DFT (PBEsol) predicts that wurtzite MgS [P63mc] has a volume of 22.5 Å³ per atom. When MgS (Fm-3m) is measured, the volume is 17.61 Å³/atom (diffraction). DFT (PBEsol) predicts that VPd3 [Pm-3m] has a volume of 14.1 Å³ per atom. In the lab, VPd3 (I4/mmm) shows a volume of 14.34 Å³/atom (diffraction).